Within HSE06+D3(BJ), Si3Ge3N8 [No. 6] is found to have a computed max. energy gap near EF of 4.880 eV and a computed gap between the highest occupied and lowest unoccupied levels of 4.880 eV.

WMoSSe3 [No. 31] was studied in GFN1-xTB (tight binding) (remark: doubtful: it relaxed to a cell whose proportions differ from the given one's by over 8%), where its computed max. energy gap near EF equals 1.278 eV and its computed gap between the highest occupied and lowest unoccupied levels equals 1.278 eV.

Within HSEsol, a neutral sulfur vacancy (site 2 of 4) in GeSb2S4 [No. 160] (calculated in a cell of 28 atoms) is found to have a computed max. energy gap near EF of 0.509 eV and a computed gap between the highest occupied and lowest unoccupied levels of 0.509 eV.

Within HSE06@PBE, InGa3Se4 [No. 156] is found to have a computed max. energy gap near EF of 1.234 eV and a computed gap between the highest occupied and lowest unoccupied levels of 1.234 eV.

Within DFT (PBE), WSeS [P-6m2] is found to have a computed max. energy gap near EF of 0.843 eV and a computed gap between the highest occupied and lowest unoccupied levels of 0.843 eV. Experimentally, WSeS (P3m1) has an optical gap of 1.9 eV (film, 1 layer, 0 K, photoluminescence).

Within HSE06@PBE, a neutral S-on-Se antisite (site 5 of 7) in W2Mo2SSe7 [Cm] (24-atom cell) is found to have a computed max. energy gap near EF of 1.262 eV and a computed gap between the highest occupied and lowest unoccupied levels of 1.262 eV.

Within HSE06@PBE, α-LiAlO2 [No. 166] (biaxial ε∥ = -0.75% in (0001) ∥ {111}_cubic) is found to have a computed max. energy gap near EF of 8.572 eV and a computed gap between the highest occupied and lowest unoccupied levels of 8.572 eV.

Within PBE0, a neutral Hf-on-Zr antisite in Hf3ZrO8 [I-42m] (48-atom cell) is found to have a computed max. energy gap near EF of 6.955 eV and a computed gap between the highest occupied and lowest unoccupied levels of 6.955 eV.

Within DFT-LDA, substitutional tin on the titanium site in BaTiO3 [No. 221] (sublattice concentration 1/8) is found to have a computed max. energy gap near EF of 1.869 eV and a computed gap between the highest occupied and lowest unoccupied levels of 1.869 eV. When undoped BaTiO3 (Pm-3m) is measured, the band gap is 3.41 eV (thermal gap from high-temperature equilibrium conductivity (above 600 C), conductivity minimum vs PO2).

SnSSe [No. 156] was studied in SCAN, where its computed max. energy gap near EF equals 0.582 eV and its computed gap between the highest occupied and lowest unoccupied levels equals 0.582 eV. When SnSSe (alloy, P-3m1) is measured, the band gap is 1.59 eV (nanostructure, diffuse reflectance).

Within DFT (PBEsol), LiAuS [No. 70] is found to have a computed max. energy gap near EF of 1.480 eV and a computed gap between the highest occupied and lowest unoccupied levels of 1.480 eV.

Zn substituting for Li (site 1 of 2) in Li2ZrTeO6 [R3] (1 in 8) was studied in r2SCAN meta-GGA, where its computed max. energy gap near EF equals 3.257 eV and its computed gap between the highest occupied and lowest unoccupied levels equals 0.000 eV. In experiments on undoped Li2ZrTeO6 (R3), the optical gap is 4.06 eV (at an unstated temperature).

Within PW91, substitutional indium on the tin site (site 1 of 2) in MgCdSn2O6 [No. 146] (sublattice concentration 1/8) is found to have a computed max. energy gap near EF of 1.712 eV and a computed gap between the highest occupied and lowest unoccupied levels of 0.000 eV.

LuGa2AlO6 [No. 146] was studied in LDA+U, where its computed max. energy gap near EF equals 3.446 eV and its computed gap between the highest occupied and lowest unoccupied levels equals 3.446 eV.

Within HSE06 hybrid DFT, Si substituting for Al in AlN [Fm-3m] (1 in 27) is found to have a computed max. energy gap near EF of 4.224 eV, a computed gap between the highest occupied and lowest unoccupied levels of 0.754 eV, a net magnetic moment of the simulation cell (spin only) of 1 μ_B and a maximum spin magnetic moment on a single atom of 0.334 μ_B. As measured, undoped AlN (2H, P63mc) has a band gap of 6.2 eV (300 K).

Substitutional fluorine on the oxygen site (site 2 of 2) in GaAlO3 [No. 155] (F doping level: 16.7%) was studied in DFT-LDA, where its computed max. energy gap near EF equals 2.014 eV and its computed gap between the highest occupied and lowest unoccupied levels equals 0.000 eV. Experimentally, GaAlO3 (alloy, R-3c) has a band gap of 6.45 eV (film, XPS energy-loss onset).

Within HSE06 hybrid DFT, a neutral strontium-on-titanium antisite in BaSrTi2O6 [No. 6] (calculated in a cell of 30 atoms) is found to have a computed max. energy gap near EF of 3.838 eV and a computed gap between the highest occupied and lowest unoccupied levels of 3.838 eV. Experimentally, Ba0.5Sr0.5TiO3 (alloy, Pm-3m) has an optical gap of 3.2 eV (film, spin-coated at 8000 rpm on Si(100), annealed 850 C, reflectance Tauc plot).

A neutral sulfur vacancy (site 2 of 5) in WMo3S5Se3 [No. 8] (calculated in a cell of 24 atoms) was studied in PBE+D3(BJ), where its computed max. energy gap near EF equals 0.204 eV and its computed gap between the highest occupied and lowest unoccupied levels equals 0.204 eV.

InAlP2 [No. 115] was studied in DFT (PBEsol), where its computed max. energy gap near EF equals 1.464 eV and its computed gap between the highest occupied and lowest unoccupied levels equals 1.464 eV. Experiment gives Al0.5In0.5P (alloy, F-43m) a smallest direct gap of 2.61 eV (film, 6e+17 carriers per cm³, p-type cladding layer in laser structure, photoreflectance).

Within rev-vdW-DF2, a neutral sulfur vacancy (site 1 of 4) in W3S4Se2 [No. 156] (calculated in a cell of 36 atoms) is found to have a computed max. energy gap near EF of 0.372 eV and a computed gap between the highest occupied and lowest unoccupied levels of 0.372 eV.

Substitutional aluminum on the tin site (site 2 of 2) in Sn2GeSiO8 [No. 35] (sublattice concentration 1/4) was studied in DFT-LDA, where its computed max. energy gap near EF equals 2.393 eV and its computed gap between the highest occupied and lowest unoccupied levels equals 0.000 eV.

TlVO3 [No. 57] was studied in HSEsol, where its computed max. energy gap near EF equals 3.926 eV and its computed gap between the highest occupied and lowest unoccupied levels equals 3.926 eV.

Substitutional aluminum on the magnesium site in MgCd2ZnSe4 [No. 38] (sublattice concentration 1/4) was studied in DFT (PBEsol), where its computed max. energy gap near EF equals 0.890 eV and its computed gap between the highest occupied and lowest unoccupied levels equals 0.000 eV.

LaScNb2O8 [No. 82] was studied in DFT (PBEsol), where its computed max. energy gap near EF equals 3.450 eV and its computed gap between the highest occupied and lowest unoccupied levels equals 3.450 eV.

Within r2SCAN meta-GGA, GaAlN2 [No. 166] is found to have a computed max. energy gap near EF of 2.654 eV and a computed gap between the highest occupied and lowest unoccupied levels of 2.654 eV.

Within DFT (PBE), CdInAlO4 [No. 160] is found to have a computed max. energy gap near EF of 0.974 eV and a computed gap between the highest occupied and lowest unoccupied levels of 0.974 eV.

A sheet of Bi2OS2 was studied in LAK, where its computed max. energy gap near EF equals 1.464 eV and its computed gap between the highest occupied and lowest unoccupied levels equals 1.464 eV.

Pb substituting for Li in LiCl [R-3m] (under +1% of biaxial strain in the (111) plane, 1 in 16) was studied in optB86b-vdW, where its computed max. energy gap near EF equals 3.963 eV and its computed gap between the highest occupied and lowest unoccupied levels equals 0.000 eV. Measurements on undoped LiCl (NaCl structure, Fm-3m) find a band gap of 9.3 eV.

Substitutional arsenic on the sulfur site (site 2 of 4) in 8H-ZnS [No. 186] (sublattice concentration 1/24) was studied in optB88-vdW, where its computed max. energy gap near EF equals 1.897 eV and its computed gap between the highest occupied and lowest unoccupied levels equals 0.000 eV. Measurements on undoped ZnS (8H, P63mc) find a band gap of 3.83 eV.

A neutral germanium vacancy in scheelite HfGeO4 (calculated in a cell of 24 atoms) was studied in HSE06@PBE, where its computed max. energy gap near EF equals 3.436 eV, its computed gap between the highest occupied and lowest unoccupied levels equals 2.025 eV, its net magnetic moment of the simulation cell (spin only) equals 4 μ_B and its maximum spin magnetic moment on a single atom equals 0.430 μ_B.

Within PBEsol0, MoWS4 [No. 187] is found to have a computed max. energy gap near EF of 2.111 eV and a computed gap between the highest occupied and lowest unoccupied levels of 2.111 eV. Experimentally, MoWS4 (alloy, P63/mmc) has a band gap of 1.4 eV (photoluminescence at ambient conditions).

Within r²SCAN0, SnGe3Si2N8 [Imm2] is found to have a computed max. energy gap near EF of 4.634 eV and a computed gap between the highest occupied and lowest unoccupied levels of 4.634 eV.